{"formula": "orthorhombic BiMg2O2(PO4)", "sg": "Cmcm", "lab value": "BiMg2O2(PO4) (Pnma): volume = 12.25 Å³/atom (diffraction)", "xc": "DFT-r2SCAN", "mean atomic volume [A^3/atom]": 12.3}
{"formula": "inverse spinel Mg2SnO4", "sg": "Imma", "xc": "DFT-HSE06", "mean atomic volume [A^3/atom]": 11.5}
{"formula": "YPtGa3", "sg": "I4mm", "xc": "DFT-r2SCAN", "mean atomic volume [A^3/atom]": 18.8}
{"formula": "PrNiSb", "sg": "P63/mmc", "xc": "DFT-r2SCAN", "mean atomic volume [A^3/atom]": 23.1}
{"formula": "La2CuAu2", "sg": "Immm", "xc": "DFT-r2SCAN", "mean atomic volume [A^3/atom]": 24.4}
{"formula": "monoclinic Ga2Se5", "sg": "C2/c", "xc": "DFT-r2SCAN", "mean atomic volume [A^3/atom]": 26.8}
{"formula": "tetragonal In2AlP3", "sg": "I-4m2", "xc": "DFT-r2SCAN", "mean atomic volume [A^3/atom]": 23.9}
{"formula": "monoclinic Li5Fe5Cr2O12", "sg": "C2", "xc": "r2SCAN+U", "mean atomic volume [A^3/atom]": 9.0}
{"formula": "cubic ordered LaTe0.75S0.25", "sg": "Pm-3m", "xc": "r2SCAN+rVV10", "mean atomic volume [A^3/atom]": 31.9}
{"formula": "orthorhombic ordered GeTe0.75S0.25", "sg": "Pmn21", "xc": "r2SCAN+rVV10", "mean atomic volume [A^3/atom]": 25.8}
{"formula": "Ca3Au2Bi", "sg": "Pnma", "xc": "r2SCAN+rVV10", "mean atomic volume [A^3/atom]": 27.2}
{"formula": "hexagonal TbCd3", "sg": "P63/mmc", "lab value": "volume = 23.12 Å³/atom (diffraction)", "xc": "DFT-r2SCAN", "mean atomic volume [A^3/atom]": 23.2}
{"formula": "monoclinic Sc2NiAs", "sg": "P21/m", "xc": "r2SCAN+rVV10", "mean atomic volume [A^3/atom]": 17.6}
{"formula": "HoAsO4", "sg": "I41/amd", "xc": "DFT-r2SCAN", "mean atomic volume [A^3/atom]": 12.9}
{"formula": "bct Sn", "sg": "I4/mmm", "lab value": "volume = 29.51 Å³/atom (diffraction)", "xc": "r2SCAN+rVV10", "mean atomic volume [A^3/atom]": 26.9}
{"formula": "trigonal BiTeI", "sg": "P3m1", "xc": "r2SCAN+rVV10", "mean atomic volume [A^3/atom]": 38.4}
{"formula": "rhombohedral ScTiN2", "sg": "R-3m", "xc": "DFT-r2SCAN", "mean atomic volume [A^3/atom]": 10.3}
{"formula": "Cu2ZnSiTeS3", "sg": "P1", "xc": "r2SCAN+rVV10", "mean atomic volume [A^3/atom]": 19.6}
{"formula": "Fe5Ga3Ge2", "sg": "P4/mmm", "xc": "DFT-r2SCAN", "mean atomic volume [A^3/atom]": 13.4}
{"formula": "orthorhombic SrPd3O6", "sg": "Cmmm", "xc": "r2SCAN+rVV10", "mean atomic volume [A^3/atom]": 12.0}
{"formula": "monoclinic MgMn2(PO4)2", "sg": "P21/c", "xc": "r2SCAN+U", "mean atomic volume [A^3/atom]": 11.9}
{"formula": "rhombohedral Sc3InS6", "sg": "R3", "xc": "r2SCAN+rVV10", "mean atomic volume [A^3/atom]": 21.3}
{"formula": "chalcopyrite AgGaTe2", "lab value": "volume = 29.51 Å³/atom (diffraction)", "xc": "HSE06+D3", "mean atomic volume [A^3/atom]": 29.2}
{"formula": "tetragonal ZrGeSb", "sg": "P4/nmm", "xc": "DFT-r2SCAN", "mean atomic volume [A^3/atom]": 21.2}
{"formula": "monoclinic TiSi2O6", "sg": "C2/c", "xc": "DFT-r2SCAN", "mean atomic volume [A^3/atom]": 11.7}
{"formula": "orthorhombic YSbTe", "sg": "Pnma", "xc": "r2SCANh", "mean atomic volume [A^3/atom]": 28.4}
{"formula": "triclinic Zr15VO32", "sg": "P1", "xc": "r2SCAN+U", "mean atomic volume [A^3/atom]": 11.7}
{"formula": "monoclinic Ti3BiTe", "sg": "P21/m", "xc": "DFT-r2SCAN", "mean atomic volume [A^3/atom]": 21.7}
{"formula": "tetragonal MnFeCo2", "sg": "P4/mmm", "xc": "DFT-r2SCAN", "mean atomic volume [A^3/atom]": 11.5}
{"formula": "cubic Tb2MgS4", "sg": "Fd-3m", "xc": "DFT-r2SCAN", "mean atomic volume [A^3/atom]": 24.9}
{"formula": "VAs6O12", "sg": "R-3", "xc": "DFT-r2SCAN", "mean atomic volume [A^3/atom]": 14.3}
{"formula": "orthorhombic VB", "sg": "Pnma", "lab value": "VB (Cmcm): volume = 9.16 Å³/atom (295 K, diffraction)", "xc": "DFT-r2SCAN", "mean atomic volume [A^3/atom]": 9.0}